Computed values

PBE predicts that ordered Ge0.75Si1.25C in Pm (biaxial ε∥ = +2.4%, (100) plane) has a mean atomic volume of 14.1 Å³/atom. PBEsol predicts that Ba2TiSnO6 in P4/mmm has a mean atomic volume of 13.4 Å³/atom. PET-OMat-S+D3(BJ) (machine-learned potential) predicts that Sb2Te3 in R-3m (biaxial ε∥ = -1%, (0001) plane) has a mean atomic volume of 31.6 Å³/atom. As measured, unstrained Sb2Te3 (R-3m) has a volume of 31.97 Å³/atom (302 K, diffraction). AM05 gives ordered Zr0.5Ti0.5O2 in Pmma (biaxial ε∥ = -1.5%, (001) plane) a mean atomic volume of 12.7 Å³/atom. r2SCAN+D3(BJ) gives 2H-NbSe2 in P6_3/mmc (biaxial ε∥ = +0.5%, (0001) plane) a mean atomic volume of 21.8 Å³/atom. In the lab, unstrained NbSe2 (P63/mmc) shows a volume of 21.44 Å³/atom (diffraction). MACE-MPA-0 (machine-learned potential) gives ordered Zr0.25Ti0.75N in C2/m (biaxial ε∥ = +3%, (010) plane) a mean atomic volume of 10.7 Å³/atom. PBE gives HfMoO5 in Pm (-3% uniaxial strain along [100]) a mean atomic volume of 13.7 Å³/atom. SevenNet-l3i5 (machine-learned potential) gives intermetallic MnCoNi6 in P4/mmm a mean atomic volume of 11.1 Å³/atom. PET-MAD-S 1.6 (machine-learned potential) predicts that CdZnS2 in R3m has a mean atomic volume of 22.4 Å³/atom. PET-OMat-S+D3(BJ) (machine-learned potential) predicts that Li2HgI4 (lithium mercury iodide) in I-4 has a mean atomic volume of 34.7 Å³/atom. LDA predicts that GaS in R3m has a mean atomic volume of 20.6 Å³/atom. Experimentally, GaS (P63/mmc) has a volume of 21.57 Å³/atom (diffraction). PBEsol predicts that NaCl-type InAs has a mean atomic volume of 22.6 Å³/atom. When InAs (F-43m) is measured, the volume is 27.79 Å³/atom (diffraction). LDA gives AuCu3O8 (gold copper oxide) in Amm2 (pressurized to 8 GPa) a mean atomic volume of 9.0 Å³/atom. SCAN predicts that ordered Sc0.25In0.75N in Pm-3m (biaxial ε∥ = -1.5%, (001) plane) has a mean atomic volume of 12.1 Å³/atom. PBE gives body-centered cubic W a mean atomic volume of 16.1 Å³/atom. In experiments on it, the volume is 15.85 Å³/atom (298 K, diffraction). PET-OMAD-S (machine-learned potential) gives MgZn3S2Se2 in P3m1 a mean atomic volume of 21.6 Å³/atom. MACE-MPA-0 (machine-learned potential) gives KBiZr2O6 (potassium bismuth zirconium oxide) in Pmm2 (pressurized to 2.5 GPa) a mean atomic volume of 14.8 Å³/atom. PBEsol gives SrTiO3 (strontium titanium oxide) in Amm2 (uniaxial strain ∥ [100]: +0.8%) a mean atomic volume of 11.9 Å³/atom. When unstrained SrTiO3 (Pm-3m) is measured, the volume is 11.91 Å³/atom (diffraction). LDA predicts that CsCl-type CuZr has a mean atomic volume of 16.2 Å³/atom. PET-OMAD-S (machine-learned potential) predicts that Sn5Si3 in P-43m has a mean atomic volume of 28.8 Å³/atom. AM05 gives Ta3Co3GeSi2 in P-6 a mean atomic volume of 13.2 Å³/atom. GFN1-xTB (tight binding) gives SnSi5C6 in Pm (biaxial ε∥ = -1.5%, (001) plane) a mean atomic volume of 11.3 Å³/atom. MACE-MPA-0 (machine-learned potential) predicts that ordered W0.5Mo0.5N in P-3m1 (biaxial ε∥ = +1.6%, (10-10) plane) has a mean atomic volume of 10.2 Å³/atom. PET-OMat-S (machine-learned potential) predicts that GaAlNP in P3m1 has a mean atomic volume of 15.9 Å³/atom. MACE-MPA-0 (machine-learned potential) predicts that intermetallic TiTaCo6 in P4/mmm has a mean atomic volume of 11.9 Å³/atom. PBEsol gives fluorite-type AuIn2 a mean atomic volume of 23.3 Å³/atom. In experiments on AuIn2 (Fm-3m), the volume is 22.91 Å³/atom (diffraction). PET-OMat-S (machine-learned potential) gives SrCaRu2O6 in P4/mmm (at 8 GPa) a mean atomic volume of 11.7 Å³/atom. PBEsol predicts that AlAs (aluminum arsenide) in R-3m has a mean atomic volume of 18.2 Å³/atom. In the lab, AlAs (F-43m) shows a volume of 22.67 Å³/atom (diffraction). PW91 predicts that CuPt-ordered GaP0.5As0.5 has a mean atomic volume of 22.5 Å³/atom. PBE+D3(BJ) gives HgO2 (mercury oxide) in Pa-3 a mean atomic volume of 14.4 Å³/atom. In experiments on HgO2 (Pbca), the volume is 14.62 Å³/atom (diffraction). PET-OMat-S (machine-learned potential) gives HfNb2TaC4 (hafnium niobium tantalum carbide) in R3m a mean atomic volume of 11.6 Å³/atom. CHGNet 0.3.0 (machine-learned potential) gives Li2MnF5 (lithium manganese fluoride) in C2/c (uniaxial strain ∥ [010]: -1%) (remark: not the ground state) a mean atomic volume of 11.1 Å³/atom. In the lab, unstrained Li2MnF5 (C2/c) shows a volume of 10.62 Å³/atom (diffraction).